1. V [Im-3m], +2.25% uniaxial strain along [111]: rSCAN density of states within about 0.2 eV of the Fermi level 1.672 states/eV per atom, mean Fermi velocity 4.086 10⁵ m/s
2. wurtzite ZnTe, uniaxially strained by -1% along [11-20]: HSE06 hybrid DFT theoretical band gap 2.1 eV [lab value: ZnTe (P63mc): band gap 2.3 eV (nanostructure, micro-photoluminescence of single nanowires at room temperature)]
3. Al3BAs3Sb [Amm2], -3% uniaxial strain along [001]: r2SCAN meta-GGA volume 22 Å³/atom
4. FeAuAs4 [P2/m]: SevenNet-l3i5 (machine-learned potential) (remark: doubtful: it relaxed to a cell whose proportions differ from the given one's by over 8%) bulk modulus 115 GPa
5. cassiterite (SnO2): B3LYP theoretical smallest direct gap 2.851 eV [lab value: band gap 3.7 eV (rutile, 0 K)]
6. mu-Mo6Co7, P = 4.5 GPa: DFT (PBEsol) magnetic moment 0.1 μB/atom
7. K2PtBr6 [P4/mnc]: rSCAN (remark: doubtful) electron effective mass 0.68 m_e
8. triclinic KAuSe2O8 [#2]: r2SCAN meta-GGA (remark: doubtful: it includes the strain energy of another functional's geometry) formation energy -0.8 eV/atom
9. tetragonal Pt4Co4Ga [#139]: DFT (PBEsol) magnetic moment 0.9 μB/atom
10. orthorhombic Ru5Ir [#38]: DFT (PBEsol) (remark: doubtful) density of states within about 0.2 eV of the Fermi level 0.738 states/eV per atom
11. rhombohedral Ba2Pd6GeAs [#166]: HSE12s+SOC volume 22 Å³/atom
12. PbLaAgSe3 [P21/m]: HSE06 hybrid DFT theoretical band gap 2.0 eV
13. orthorhombic Ga6PSb5 [#47], lattice fixed to that of In6PSb5: WC (remark: doubtful: the cells may differ in a second way, such as a distortion that only some of them made, so their differences needn't come from the stated change) density of states within about 0.4 eV of the Fermi level 0.469 states/eV per atom
14. Ni12AlAgCu2 [P-1], +1.5% biaxial strain in the (010) plane: HSE06 hybrid DFT density of states within about 0.4 eV of the Fermi level 0.233 states/eV per atom, spin polarisation near the Fermi level -4.44 %, largest spin moment on one atom 0.932 μB
15. orthorhombic Ba5SrTi4O14 [#38], uniaxially strained by +1% along [001]: DFT (PBEsol) energy relative to the unstrained cell 0.655 meV/atom, uniaxial stress, positive in tension 1.596 GPa
16. rhombohedral BaSrZn2 [#160]: HSEsol volume 37 Å³/atom
17. tetragonal SrAgGe3 [#107]: r2SCAN meta-GGA (remark: without LO-TO splitting) highest zone-center phonon 207 cm-1
18. triclinic C14H20MnN2O10 [#2]: HSE06+D3(BJ) theoretical band gap 4.0 eV
19. trigonal Na2BePbP2 [#156]: DFT-LDA theoretical smallest direct gap 0.700 eV
20. La2AsBr2 [P-3m1], on the lattice of La2PBr2: r2SCAN+D3(BJ) density of states within about 0.2 eV of the Fermi level 0.327 states/eV per atom
21. orthorhombic Pb2SiO4 [#62], P = 5 GPa: AM05 theoretical smallest direct gap 3.102 eV
22. CdMgS2 [I-42d]: SCAN+rVV10 electron effective mass 0.24 m_e
23. zinc-blende MnTe, (111) biaxial strain, ε∥ = +1.5%, ε⊥ = 0: DFT-LDA theoretical band gap 0.0 eV [lab value: MnTe (zincblende, F-43m): band gap 3.2 eV (film, s-p bandgap, MBE epilayer, optical reflectance)]
24. orthorhombic BaZn2 [#74]: r2SCAN meta-GGA density 5.766 g/cm³, mean distance to the nearest neighbour 2.894 Å, lattice constant a 5.060 Å, lattice constant b 8.113 Å, lattice constant c 7.523 Å, mean distance from the Zn site to its 10 nearest neighbours 3.216 Å